Calculated properties

Q: What does r2SCAN give for the (211) surface of L12 YAl3 [Pm-3m]?
A: The electron work function is 3.79 eV.

Task: estimate the r2SCAN+U result for triclinic perovskite BiNiO3.
Answer: D_calc 8.87 g cm⁻³ and energy relative to competing phases 26 meV per atom

Task: estimate the r2SCAN result for monoclinic AuHf8Ti15O48 [Cm].
Answer: theoretical band gap E_g 1.01 eV

Task: estimate the r2SCAN result for orthorhombic Nb3Be3B [Imm2].
Answer: theoretical band gap E_g 0.00 eV

Q: What does r2SCANh give for cubic CoSbS [P2_13]?
A: The theoretical smallest valence-to-conduction band separation at the same k-point is 1.60 eV, the theoretical band gap with SOC is 1.35 eV, the D_calc is 7.16 g cm⁻³ and the energy relative to competing phases is 168 meV per atom.
When CoSbS (P213) is measured, the density is 7.08 g/cm³ (ullmannite type, high-pressure modification, 298 K, X-ray density). When CoSbS (Pbca) is measured, the band gap is 0.69 eV (polycrystal, Arrhenius slope of the intrinsic resistivity above 700 K) and the band gap is 0.62 eV (single crystal, 10 K, absorption edge in optical conductivity).

Task: estimate the r2SCAN result for cubic ScCu4Sn [F-43m].
Answer: V/N 14.5 Å^3/atom

Task: estimate the RPBE result for the tetragonal Ni2MnGa (112) surface [I4/mmm] (remark: relaxed again to a c axis 6% longer than its try's).
Answer: energy of hydrogen adsorption with the revised Perdew–Burke–Ernzerhof (RPBE) functional -0.55 eV, energy of oxygen adsorption with the revised Perdew–Burke–Ernzerhof (RPBE) functional 0.12 eV and RPBE adsorption energy of H relative to that of O -0.67 eV

Task: estimate the r2SCAN result for orthorhombic CsVOF4 [Pnma].
Answer: V/N 17.4 Å^3/atom
When CsVOF4 (Pnma) is measured, the volume is 17.43 Å³/atom (diffraction).

Task: estimate the r2SCAN result for cubic TiCo4Ga3 [Im-3m].
Answer: D_calc 8.53 g cm⁻³, energy relative to competing phases 51 meV per atom, cohesive energy of the solid 4.31 eV/atom and total DOS at the Fermi energy 0.43 per eV per atom

Task: estimate the r2SCAN+U result for monoclinic Sr2CrMoO6 [C2/m].
Answer: V/N 12.1 Å^3/atom

Q: What does band alignment (HSE06, as a correction to r2SCAN+rVV10) give for the tetragonal Cu2CdSnTe4 (001) surface [I-42m]?
A: The HSE06 driving force for photocatalytic H₂ evolution at pH 7 is -0.26 eV, the band-edge overpotential for oxygen evolution χ(O₂) at pH 7 (HSE06) is -0.28 eV and the lesser of the H₂ and O₂ evolution margins in neutral water at the lowest-energy facet with the HSE06 hybrid functional is -0.28 eV.

Task: estimate the r2SCAN, against HSE06's band edges result for an interstitial Be atom (Be_{i}) in corundum-type Mg4Nb2O9.
Answer: donor level below the CBM 0.90 eV and deepest defect transition level, from the nearer of the VBM and CBM 0.90 eV

Task: estimate the r2SCAN+rVV10 result for pyrochlore La2Hf2O7.
Answer: surface energy of the most stable (001) termination 1.769 J/m²

Q: What does r2SCAN give for the orthorhombic Pb3O4 (110) surface [Pbam]?
A: The surface energy is 0.22 J/m².

Q: What does RPBE give for the triclinic Pd4Ge (20-1) surface [P-1]?
A: The surface energy is 0.99 J/m².

Q: What does r2SCAN give for the triclinic ScTi8Nb8Sb7O48 (1-10) surface [P1]?
A: The surface energy is 0.83 J/m².